First-principles data

Co$_{5}$Al$_{3}$ (space group P3m1), lattice parameters set to Cu$_{5}$Al$_{3}$ values by HSE06 hybrid DFT → calculated band-gap energy 0.0 eV
Ga$_{4}$N$_{3}$F$_{3}$ (space group Cm) by HSE06@PBE → calculated band-gap energy 1.8 eV
LaY$_{2}$RhPd$_{2}$Al$_{3}$ (space group Amm2), lattice parameters set to LaY$_{2}$RhPd$_{2}$Sn$_{3}$ values by DFT (PBEsol) → calculated band-gap energy 0.0 eV
BaPbAs (space group P2$_{1}$/m), lattice parameters set to BaSbAs values by r2SCAN meta-GGA → calculated band-gap energy 0.0 eV
W3OsS4 (space group P-1) by HSE06 hybrid DFT → calculated band-gap energy 0.0 eV
YFeB (space group P4/nmm) by DFT-LDA → calculated band-gap energy 0.0 eV
Nb$_{6}$NiBi$_{2}$ (space group P$\bar{6}$2m), lattice parameters set to Mn$_{6}$NiBi$_{2}$ values by HSE06 hybrid DFT → calculated band-gap energy 0.0 eV
scheelite-type CaMoO$_{4}$ (space group I4$_{1}$/a) by HSE06@PBE → calculated band-gap energy 5.2 eV [expt.: band gap 4.76 eV (single crystal, optical absorption edge)]
cubic perovskite RbCaH$_{3}$, (001) in-plane biaxial strain of +1.6% by evGW@r2SCAN → calculated band-gap energy 7.3 eV
ZrSi2-type HfGe$_{2}$, under uniaxial strain of +3% in the [100] direction, other dimensions fixed by DFT (PBEsol) → calculated band-gap energy 0.0 eV [expt.: unstrained HfGe2 (Cmcm): band gap 0 eV (a metal, no gap)]
CoIn$_{2}$ (space group Fddd), uniaxially strained by +1.5% along [001] by HSE06 hybrid DFT → calculated band-gap energy 0.0 eV
W$_{8}$Re (space group I4/mmm), lattice parameters set to Nb$_{8}$Re values by HSE12s → calculated band-gap energy 0.0 eV
Sr$_{2}$PtNiO$_{6}$ (space group R$\bar{3}$) by HSE06 hybrid DFT (remark: doubtful) → calculated band-gap energy 0.7 eV
BaMg$_{2}$LaNi (space group P4/mmm) by HSE06 hybrid DFT → calculated band-gap energy 0.0 eV
Co$_{4}$In$_{3}$Ni$_{3}$ (space group P3m1), lattice parameters set to Co$_{4}$Pd$_{3}$Ni$_{3}$ values by HSE06 hybrid DFT → calculated band-gap energy 0.0 eV
NbPt$_{3}$Se$_{6}$Te$_{2}$ (space group P3m1) by HSE06+D3(BJ) → calculated band-gap energy 0.0 eV
C6H9N5Pd (space group P-1) by HSE06+D3(BJ) → calculated band-gap energy 4.8 eV
GaAl$_{2}$Sb$_{3}$ (space group P3m1), ordered P3m1 structure with 17% unlike-atom pairs by r2SCANh → calculated band-gap energy 1.2 eV
Ti5Pt3Ni2Ge5 (space group C2), at 5 GPa by HSE12 → calculated band-gap energy 1.2 eV
Sn$_{2}$HfSe$_{5}$S (space group Cm), lattice parameters set to Sn$_{2}$PtSe$_{5}$S values by MS-PBEl → calculated band-gap energy 0.4 eV
Ta$_{2}$Se$_{3}$ (space group P2$_{1}$/m), under uniaxial strain of +1.5% in the [100] direction, other dimensions fixed by HSE06 hybrid DFT → calculated band-gap energy 0.0 eV
SnPb2STe2 (space group Imm2) by HSE06 hybrid DFT → calculated band-gap energy 0.5 eV
Sr3Bi2O8 (space group R-3m), on the lattice of Sr3V2O8 by GW (G0W0 from PBE) → calculated band-gap energy 3.1 eV
ScAlO$_{3}$ (space group R$\bar{3}$c) by DD-PBE0 → calculated band-gap energy 6.2 eV